PET-MAD-S 1.6 (machine-learned potential) gives Cs2AuF4 (I4/mmm, tetragonal) (+2.4% biaxial strain in the (001) plane, other dimensions held) a ΔE vs. the undeformed cell of 5.009 meV/atom and an average of the two in-plane principal stresses (tension taken as positive) of 1.451 GPa. In experiments on CaCu3Ti4O12 (Im-3), the volume is 10.09 Å³/atom (diffraction). PET-OMat-S (machine-learned potential) gives calcium copper titanate (Im-3, cubic) a mean atomic volume of 10.4 Å3/atom. Measurements on FeO (Fm-3m) find an ordered moment of 4.03 μB (for Fe, for the composition Fe₀.₉₉O, at 8 K, by neutron diffraction, on a powder). revPBE predicts that rock-salt iron(II) oxide has a density of states within about 0.2 eV of the Fermi energy of 0.643 states/eV per atom, a Fermi velocity averaged over the Fermi surface of 3.129 10⁵ m/s, a near-EF spin polarization of -99.82 % and a max. atomic spin moment ms of 3.740 μB. DFT-PBEsol gives Mo6AgPt (Pm-3, cubic) a mass per unit volume of 11.89 g cm⁻³, an avg. NN distance rNN of 2.548 Å, a cell parameter a of 4.970 Å and a mean distance d_avg of the 12 nearest atoms from the Ag site of 2.781 Å. DFT-PBE predicts that Mo3WSi8 (Immm) (+0.5% biaxial strain in the (010) plane) has a mean atomic volume of 13.7 Å3/atom. PBE+D3(BJ) predicts that In2AlSb3 (P3m1, trigonal) has a mean atomic volume of 33.1 Å3/atom. DFT-PBEsol predicts that Zr2Rh (I4/mcm) has a mean atomic volume of 19.2 Å3/atom. DFT (r2SCAN) gives ErMn2AlAs (I4mm, tetragonal) a magnetization M of 1.52 μ_B/atom. DFT-PBE gives Hf2TiCrN4 (P2/m, monoclinic) (+1% biaxial strain in the (100) plane) a density of states within about 0.4 eV of the Fermi energy of 0.424 states/eV per atom, a max. atomic spin moment ms of 1.739 μB, a ΔE vs. the undeformed cell of 3.040 meV/atom and an average of the two in-plane principal stresses (tension taken as positive) of 4.631 GPa. DFT (LDA) gives TaWMo2Se8 (P-6m2, hexagonal) (-0.8% biaxial strain in the (0001) plane) a density of states within about 0.4 eV of the Fermi energy of 0.203 states/eV per atom. DFT-PBE gives BST50 (P4/mmm, tetragonal) (+1.5% biaxial strain in the (001) plane) a ΔE vs. the undeformed cell of 5.258 meV/atom and an average of the two in-plane principal stresses (tension taken as positive) of 4.534 GPa. DFT (r2SCAN) predicts that TaMo3CN (Cm, monoclinic) (+0.75% biaxial strain in the (001) plane) has a calculated energy band gap of 0.00 eV. TPSS gives CoPt2NiSi4 (Pm, monoclinic) (remark: doubtful: the average over energy may be far from the value at the Fermi level itself, and can even change the other way) a density of states within about 0.2 eV of the Fermi energy of 0.296 states/eV per atom. DFT-PBEsol predicts that CoZnS2 (Cm, monoclinic) has a max. atomic spin moment ms of 1.627 μB. hybrid DFT (HSE06) predicts that a two-dimensional crystal of GeBi2Te4 has an electron affinity χ of 4.07 eV. PBE0@PBE predicts that ordered W0.5Mo0.5O3 (Imma, orthorhombic) (-0.5% biaxial strain in the (100) plane) has a calculated energy band gap of 2.39 eV. MS2 gives Mg4HfTiSe8 (P2221, orthorhombic) a heat of formation of -1.27 eV/atom. HSE06@PBE gives scheelite-type SrMoO4 (I41/a) (+1% uniaxial strain along [001]) a calculated energy band gap of 5.53 eV. PBE+D3(BJ) predicts that VPtS2Se2 (P2/m, monoclinic) has a cell parameter a of 5.268 Å, a b-axis lattice constant of 3.462 Å, a lattice parameter c of 6.196 Å, a mass per unit volume of 6.881 g cm⁻³, an avg. NN distance rNN of 2.431 Å and a lattice parameter β (conventional cell) of 91.72 deg. SevenNet-l3i5 (machine-learned potential) gives Hf2ZrNbO8 (Pmm2, orthorhombic) (+0.75% uniaxial strain along [100]) a ΔE vs. the undeformed cell of 0.374 meV/atom and a uniaxial stress σ (positive in tension) of 1.407 GPa. hybrid DFT (HSE06) predicts that CuCr2S2Te2 (Cm, monoclinic) has a magnetization M of 0.80 μ_B/atom. DFT (LDA) gives CuI (Fm-3m) (remark: doubtful: it includes the strain energy of another functional's geometry) a relative energy vs. the wurtzite polymorph of 191.7 meV/atom. As measured, unstrained TiO2 (P42/mnm) has a volume of 10.39 Å³/atom (300 K, diffraction). DFT (LDA) gives rutile (titanium dioxide) (-1.5% biaxial strain in the (110) plane) a mean atomic volume of 9.9 Å3/atom. DFT-PBEsol gives ordered MgS0.8Se0.2 (R3m, rhombohedral) a mass per unit volume of 2.352 g cm⁻³, an avg. NN distance rNN of 2.456 Å, a cell parameter a of 4.044 Å, a lattice parameter c of 49.17 Å and a mean distance d_avg of the 4 nearest atoms from the Mg site of 2.471 Å.